DFT results

Calculations on tetragonal MgLa2Y in I-4m2, no. 119 with mBEEF yield a calculated band gap Eg of 0.0 eV.
With r2SCAN, we obtain for HgSO4 in Pmn21 a mean atomic volume of 13 Å^3/atom. Experiment gives it a volume of 12.59 Å³/atom (diffraction).
With PBEsol, we obtain for tetragonal RuNiIr in I4mm, no. 107 a mean atomic volume of 13 Å^3/atom.
Calculations on tetragonal Y3Fe2Cd in P4/mmm, no. 123 with PET-OMat-S (machine-learned potential) yield a modulus of rigidity (Hill average) of 24.00 GPa, a Hill-averaged Young's modulus of 61.61 GPa, an elastic stiffness coefficient c11 of 88.06 GPa, an elastic stiffness coefficient c12 of 17.65 GPa, an elastic stiffness coefficient c13 of 31.30 GPa and an elastic stiffness coefficient c33 of 92.46 GPa.
Calculations on tetragonal Pd3Hg in I4/mmm, no. 139 with PET-OMAD-S (machine-learned potential) yield a lowest Γ-point phonon frequency excluding acoustic modes (imaginary reported as negative) of 118.3 cm-1.
With vdW-DF3-opt2, we obtain for trigonal Sr3As2 in P-3m1, no. 164 a heat of formation of -1.2 eV per atom. When Sr3As2 (phase not stated) is measured, the formation enthalpy is -147.3 kcal/mol, or -1.278 eV/atom (298 K).
Calculations on monoclinic CsRbBr4 in C2/m, no. 12 with HSE06 yield a heat of formation of -1.3 eV per atom.
Calculations on trigonal Ga3AlSbAs3 in P3m1, no. 156 with SCAN+rVV10 yield a heat of formation of -0.3 eV per atom.
With OFR2, we obtain for tetragonal ZrCu2Ge2 in I4/mmm, no. 139 an electronic density of states near the Fermi level (within about 0.2 eV) of 0.335 states/eV per atom.
Calculations on hexagonal VMo3N4 in P-6m2, no. 187 (strained +3.6% in shear between [0001] and [1-100]) with SOGGA11 yield a calculated band gap Eg of 0.0 eV.
With Stillinger-Weber (force field), we obtain for trigonal Cd3Hg5S6Se2 in P3m1, no. 156 a bulk elastic modulus of 62 GPa.
With PET-OMAD-S (machine-learned potential), we obtain for tetragonal NaLi2SeCl in I4mm, no. 107 a mean atomic volume of 22 Å^3/atom.
With r2SCAN, we obtain for trigonal MgCd3S3Se in P3m1, no. 156 (biaxial ε∥ = +2.4%, (0001) plane) (remark: without LO-TO splitting) a highest optical phonon frequency at Γ of 312 cm-1.
With HSE06, we obtain for Y3GaSe2 in Immm (+1% biaxial strain in the (001) plane) an electronic density of states near the Fermi level (within about 0.2 eV) of 0.165 states/eV per atom, a strain energy Es of 2.044 meV per atom and an average of the two in-plane principal stresses (tension taken as positive) of 1.340 GPa.
Calculations on orthorhombic ZnPt2In in Pmm2, no. 25 (biaxial ε∥ = -0.5%, (010) plane) with HSE06 yield a lowest Γ-point phonon frequency excluding acoustic modes (imaginary reported as negative) of 29.22 cm-1.
With HSE12s, we obtain for hexagonal MoN in P63/mmc, no. 194 ([0001] axis strained by +1%, remaining dimensions unchanged) an electronic density of states near the Fermi level (within about 0.2 eV) of 0.271 states/eV per atom, a strain energy Es of 2.513 meV per atom and a longitudinal stress in uniaxial tension (+) or compression (−) of 8.459 GPa.
With r2SCAN, we obtain for TiNbWAg in Pmmm a density of 10.73 g/cm^3, a mean nearest-neighbour distance of 2.755 angstrom, an a of 3.294 angstrom, a b-axis length of 4.417 angstrom, a cell parameter along the c axis of 4.598 angstrom and a mean Ag-site bond distance (CN = 8) of 2.792 angstrom.
With r2SCAN, we obtain for Ga2N in P63mc a mean atomic volume of 12 Å^3/atom.
Calculations on triclinic InAlS2 in P-1, no. 2 with PBEsol yield a mean atomic volume of 23 Å^3/atom.
Calculations on monoclinic Ca2N2F in C2/c, no. 15 (cell parameters taken from Ba2N2F) with r2SCAN yield a mean nearest-neighbour distance of 1.948 angstrom and a mean Ca-site bond distance (CN = 8) of 2.789 angstrom.
Calculations on tetragonal TaTi2Mo3 in P4/mmm, no. 123 with MS-B86bl yield an electronic density of states near the Fermi level (within about 0.2 eV) of 1.517 states/eV per atom.
Calculations on V4FeW3 in Im-3m (+1.8% shear strain between [110] and [001]) with r²SCAN+rVV10 yield a calculated band gap Eg of 0.0 eV.
Calculations on Sc2Pd3Pt in R-3m with PBEsol yield an elastic stiffness coefficient c33 of 289.6 GPa, an elastic stiffness coefficient c44 of 62.39 GPa, a νH of 0.323, a longitudinal acoustic velocity (polycrystalline average) of 5.062 km/s, a transverse acoustic velocity vT in polycrystalline form of 2.588 km/s and a Debye temperature from elastic constants of 336.8 K.
With LDA, we obtain for trigonal PbAg2S2 in P-3m1, no. 164 (remark: without LO-TO splitting) a highest optical phonon frequency at Γ of 260 cm-1.
Calculations on tetragonal SnSi3 in P-4m2, no. 115 (-1.5% [100] uniaxial strain) with SCAN yield a mean atomic volume of 23 Å^3/atom.
With LDA, we obtain for cubic Pt7Ni in Fm-3m, no. 225 (remark: doubtful) a total magnetic moment per atom of 0.2 μB/atom.
Calculations on tetragonal YPd2Ge2 in I4/mmm, no. 139 with vdW-DF-C09 yield a lowest Γ-point phonon frequency excluding acoustic modes (imaginary reported as negative) of 61.90 cm-1.
With HSE06, we obtain for orthorhombic AgCNS a calculated smallest direct gap of 3.552 eV.
Calculations on hexagonal ScLiO2 in P63/mmc, no. 194 with r²SCAN+D3(BJ)-ATM yield a lowest Γ-point phonon frequency excluding acoustic modes (imaginary reported as negative) of -141.8 cm-1, a ⟨ε∞⟩ of 3.455, a n∞ (orientational average) of 1.859 and a birefringence Δn (ne − no) of -0.271.
With PET-OMAD-S (machine-learned potential), we obtain for rhombohedral AlPtS2 in R-3m, no. 166 (remark: without LO-TO splitting) a highest optical phonon frequency at Γ of 440 cm-1.
With r2SCAN, we obtain for orthorhombic Mg4STe3 in Pmm2, no. 25 an a of 4.428 angstrom, a b-axis length of 8.919 angstrom, a cell parameter along the c axis of 6.201 angstrom, a density of 3.472 g/cm^3, a mean nearest-neighbour distance of 2.634 angstrom and a mean interatomic distance between magnesium and its 4 nearest neighbouring atoms of 2.716 angstrom.
With r2SCAN, we obtain for MgCdGe2As4 in I-4 a mean atomic volume of 25 Å^3/atom.